Calculated properties

DFT (PBEsol) gives CdHgS2 (P-4m2) ((001) biaxial strain, ε = -2.25%) a unit-cell edge length a of 4.058 Å, a c lattice constant of 6.035 Å, a crystal density of 6.302 g/cc, an average nearest-neighbor distance of 2.523 Å, a minimum first-shell distance around Cd of 2.518 Å and a distance from Cd to its farthest first-shell neighbor of 2.518 Å.
DFT (PBEsol) gives Ba3O2Se (P-3m1) a formation enthalpy of -2.28 eV atom⁻¹.
SevenNet-l3i5 (machine-learned potential) predicts that WMoO6 (P21) (+3% uniaxial strain along [100]) has an E_strained − E_unstrained of 3.658 meV per atom and a σ (uniaxial, tension positive) of 2.511 GPa.
DFT (PBEsol) gives Al4P2AsSb (Amm2) an electron band mass of 0.28 m₀.
DFT-LDA gives SrCaZrTiO6 (P-421m) a relative energy E_rel (reference: I-4 ordering) of 4.187 meV per atom.
PBE0@PBE predicts that a sheet of In3Se2S (remark: doubtful) has an electron affinity (EA) of 3.85 eV.
DFT (PBE) predicts that Li (Fm-3m) has a mean density of states in a window of roughly ±0.2 eV centred on EF of 0.496 states/eV per atom, an average Fermi velocity of 7.963 10⁵ m/s, a polarization-averaged intraband plasma energy of 6.647 eV, a product of resistivity and electron mean free path, averaged over directions of 9.386 10⁻¹⁶ Ω m² and an energy relative to bcc of -5.98 meV per atom. When Li (Im-3m) is measured, the plasma energy is 6.4 eV (Drude fit to optical data).
PET-OMat-S (machine-learned potential) predicts that CdZnO2 (Pmc2_1) ((010) biaxial strain, ε = +2.25%) has an E_strained − E_unstrained of 5.338 meV per atom and an average in-plane stress (tensile positive) of 2.613 GPa.
DFT (PBEsol) predicts that MgZn5O6 (P3m1) (+3% uniaxial strain along [1-100]) has a harmonic mean of the directional hole effective masses of 0.562 m₀, an E_strained − E_unstrained of 3.881 meV per atom and a σ (uniaxial, tension positive) of 3.650 GPa.
PBE0 gives SiGe (Amm2) ((100) plane strained biaxially by +2.4%, remaining dimensions unchanged) a calculated band-gap energy of 1.35 eV. In the lab, Si0.5Ge0.5 (alloy, amorphous) shows an optical gap of 1.43 eV (film, hydrogenated a-Si,Ge:H, about 50 at.% Ge, magnetron sputtered, Tauc plot).
PBEsol+D3(BJ) gives HgCd2SeTe2 (I-4m2) (in the unit cell of HgZn2SeTe2) a softest optical mode frequency at q = 0 (negative if unstable) of -27.37 cm⁻¹.
r2SCAN meta-GGA predicts that Ti5Ga4 (P6_3/mcm) has a unit-cell edge length a of 7.823 Å, a c lattice constant of 5.396 Å, a crystal density of 6.019 g/cc, an average nearest-neighbor distance of 2.636 Å, a minimum first-shell distance around Ga of 2.608 Å and a distance from Ga to its farthest first-shell neighbor of 2.798 Å. Experiment gives Ti5Ga4 (P63/mcm) a = 7.861, c = 5.452 Å (Ti5Ga4 type).
DFT (PBE) predicts that Ni3Fe (R-3m) ((0001) biaxial strain, ε = -1%) has a mean density of states in a window of roughly ±0.2 eV centred on EF of 1.181 states/eV per atom, an average Fermi velocity of 2.783 10⁵ m/s, a spin polarisation in the vicinity of the Fermi level of -61.51 % and a maximum atom-resolved spin moment of 2.371 μ_B. In the lab, unstrained Ni3Fe (Pm-3m) shows an ordered moment of 2.97 μB (for Fe, neutron diffraction).
DFT-LDA gives ScInAl2N4 (P3m1) an electron band mass of 0.28 m₀.
revPBE predicts that InCuO (Cmme) (remark: doubtful: it relaxed to a cell whose proportions differ from the given one's by over 8%) has a mean density of states in a window of roughly ±0.2 eV centred on EF of 0.078 states/eV per atom.
PET-OMat-S (machine-learned potential) gives S (C2/m) (at p = 4.5 GPa) an average volume per atom of 17.0 Å3/atom. When S (Fddd) at ambient pressure is measured, the volume is 25.76 Å³/atom (298 K, diffraction).